{"compound": "SnSi₂", "space_group": "Imm2, no. 44", "method": "GFN1-xTB (tight binding)", "atomic volume [Å3/atom]": 25.0}
{"compound": "AlB₂ (aluminum diboride)", "space_group": "P6/mmm, no. 191", "method": "PBEsol", "atomic volume [Å3/atom]": 8.5}
{"compound": "YCr9Si2", "space_group": "I41/amd", "method": "PBE", "atomic volume [Å3/atom]": 13.3}
{"compound": "Cu₂ZnSnS₄ (CZTS)", "space_group": "I4̄2m, no. 121", "system": "(110) plane strained biaxially by +2.25%", "method": "PBEsol", "atomic volume [Å3/atom]": 20.0, "experiment": "unstrained Cu2ZnSnS4 (I-4): volume = 20.02 Å³/atom (293 K, diffraction)"}
{"compound": "half-Heusler YNiBi", "space_group": "F4̄3m, no. 216", "method": "PET-OMat-S (machine-learned potential)", "atomic volume [Å3/atom]": 22.8}
{"compound": "MgZn4O5", "space_group": "Imm2", "system": "+2.4% uniaxial strain along [010]", "method": "rigid-ion Morse (force field)", "atomic volume [Å3/atom]": 11.8}
{"compound": "LuAlO₃ (LuAP)", "space_group": "Imma, no. 74", "method": "r2SCAN", "atomic volume [Å3/atom]": 9.9}
{"compound": "α-scandium", "method": "PBEsol", "atomic volume [Å3/atom]": 23.6, "experiment": "volume = 24.81 Å³/atom (diffraction)"}
{"compound": "2H-tungsten diselenide", "method": "LDA", "atomic volume [Å3/atom]": 19.5, "experiment": "volume = 20.26 Å³/atom (diffraction)"}
{"compound": "ordered Ga₀.₇₅Al₀.₂₅Sb", "space_group": "P3m1, no. 156", "method": "r2SCAN", "atomic volume [Å3/atom]": 29.0}
{"compound": "wurtzite gallium nitride", "space_group": "P6₃mc, no. 186", "method": "Tersoff (force field)", "atomic volume [Å3/atom]": 11.4, "experiment": "volume = 11.52 Å³/atom (diffraction)"}
{"compound": "Si₆C₅Ge", "space_group": "Pmm2, no. 25", "method": "r2SCAN", "atomic volume [Å3/atom]": 11.6}
{"compound": "Li₂PbGeSe₄", "space_group": "I4̄, no. 82", "method": "PBEsol", "atomic volume [Å3/atom]": 27.3}
{"compound": "ordered Hf₀.₂₅Zr₀.₇₅O₂", "space_group": "P4̄m2, no. 115", "system": "(001) plane strained biaxially by -3%", "method": "MACE-MPA-0+D3(BJ) (machine-learned potential)", "atomic volume [Å3/atom]": 10.9}
{"compound": "Gd₂O₂Se (gadolinium oxyselenide)", "space_group": "P3̄m1, no. 164", "system": "uniaxially strained by -2.4% along [0001]", "method": "MACE-MPA-0 (machine-learned potential)", "atomic volume [Å3/atom]": 18.1, "experiment": "unstrained Gd2O2Se (P-3m1): volume = 17.81 Å³/atom (diffraction)"}
{"compound": "CuAlO₂ (copper aluminum oxide)", "space_group": "R3m, no. 160", "system": "at a pressure of 4.5 GPa", "method": "SevenNet-0 (machine-learned potential)", "atomic volume [Å3/atom]": 9.6, "experiment": "CuAlO2 (R-3m) at ambient pressure: volume = 10.04 Å³/atom (diffraction)"}